Si2C3 (R3m), at 6 GPa by PET-MAD-S 1.6 (machine-learned potential) -> atomic volume 9.2 Å3/atom
Pb2ZrNbO6 (P4/mmm, tetragonal), 8 GPa by r2SCAN -> atomic volume 13.4 Å3/atom
LiMgO2 (P4/mmm, tetragonal), 10 GPa by r2SCAN+D3(BJ) -> atomic volume 9.2 Å3/atom
ZrMoN2 (P-6m2), +0.5% uniaxial strain along [1-100] by PET-OMAD-S (machine-learned potential) -> atomic volume 10.7 Å3/atom
VPF (Cmmm, orthorhombic) by MACE-MPA-0 (machine-learned potential) (remark: not the ground state; doubtful: it relaxed to a cell whose proportions differ from the given one's by over 8%) -> atomic volume 16.6 Å3/atom
B31 nickel monosilicide, -2.4% (010) biaxial strain by PET-MAD-S 1.6 (machine-learned potential) -> atomic volume 11.8 Å3/atom [measured: unstrained NiSi (Pnma): volume 12.15 Å³/atom (diffraction)]
ScGe2GaTe5 (P3m1, trigonal) by rVV10 -> atomic volume 29.5 Å3/atom
RbAg3BrICl2 (P4/mmm, tetragonal) by PET-OMat-S (machine-learned potential) -> atomic volume 29.7 Å3/atom
Cu3SbSe4 (R3m, rhombohedral), 1.5 GPa by PBE -> atomic volume 22.9 Å3/atom [measured: Cu3SbSe4 (I-42m) at ambient pressure: volume 22.59 Å³/atom (diffraction)]
Ti3SiO8 (Cmmm, orthorhombic) by PBEsol -> atomic volume 9.7 Å3/atom
cubic sodium bismuthide by PW91 -> atomic volume 28.6 Å3/atom
WCr2B3 (Cmcm, orthorhombic) by PBE -> atomic volume 9.1 Å3/atom
FeSi-type cobalt monosilicide, uniaxial [110] strain of -3% by PET-MAD-S 1.6 (machine-learned potential) -> atomic volume 10.3 Å3/atom
CrMn2ScN (P4/mmm) by PBE (remark: doubtful) -> atomic volume 11.8 Å3/atom
Ni3S2 (nickel subsulfide) (R32, rhombohedral) by TPSS -> atomic volume 13.2 Å3/atom [measured: volume 13.60 Å³/atom (diffraction)]
Au4N3Br2Cl (C2), +1.5% uniaxial strain along [100] by r2SCAN -> atomic volume 19.9 Å3/atom
ordered Ge0.25Si0.75 (Pmm2, orthorhombic) by GFN1-xTB (tight binding) -> atomic volume 22.5 Å3/atom
ZrNiGe2 (Immm, orthorhombic) by PET-OMat-S (machine-learned potential) -> atomic volume 17.0 Å3/atom
SnGe2S3 (P-3m1) by PET-MAD-S 1.6 (machine-learned potential) -> atomic volume 21.5 Å3/atom
BaZrO3 (barium zirconate) (P63/mmc, hexagonal) by r2SCAN -> atomic volume 15.5 Å3/atom [measured: BaZrO3 (Pm-3m): volume 14.73 Å³/atom (diffraction)]
Ge3SSeTe (Cm, monoclinic) by PBE -> atomic volume 25.0 Å3/atom
hcp tantalum (P63/mmc, hexagonal) by optB88-vdW -> atomic volume 18.6 Å3/atom [measured: Ta (P-421m): volume 18.41 Å³/atom (diffraction)]
TaNbW2S8 (Cmmm) by GFN1-xTB (tight binding) -> atomic volume 18.9 Å3/atom
NbTaN2 (P-6m2) by PBEsol -> atomic volume 10.7 Å3/atom
TaVO5 (I4mm, tetragonal) by PBE -> atomic volume 17.4 Å3/atom [measured: TaVO5 (Pnma): volume 16.19 Å³/atom (diffraction)]
PdPtCo2O4 (C2/m), -1.5% biaxial strain in the (100) plane by PET-OMAD-S (machine-learned potential) -> atomic volume 9.8 Å3/atom
ordered Ge0.5Si0.5O2 (C2, monoclinic), -0.75% (001) biaxial strain by PBE -> atomic volume 15.9 Å3/atom
CdHgTe2 (P-4m2), at 4 GPa by Stillinger-Weber (force field) -> atomic volume 31.1 Å3/atom
Al2NP (R3m, rhombohedral) by r2SCAN -> atomic volume 15.0 Å3/atom
ordered Co2Hf0.5Zr0.5Si2 (Cmmm, orthorhombic), uniaxial [010] strain of -1.5% by MACE-MPA-0 (machine-learned potential) -> atomic volume 13.5 Å3/atom
Au3InSn4 (P-3m1), -0.75% biaxial strain in the (11-20) plane by LDA -> atomic volume 23.5 Å3/atom
BNO4 (I-4, tetragonal) by SevenNet-l3i5+D3(BJ) (machine-learned potential) -> atomic volume 7.8 Å3/atom